Calculated properties

TM gives m-ZrO₂ (at 15 GPa) a cell volume per atom of 11 Å^3/atom. In the lab, ZrO2 (P21/c) at ambient pressure shows a volume of 11.70 Å³/atom (diffraction).
SevenNet-0 (machine-learned potential) gives Sc3Se2S (Immm) (+1% uniaxial strain along [001]) a ΔE vs. the undeformed cell of 0.366 meV/atom and a stress along the uniaxial loading direction (positive for tension) of 0.589 GPa.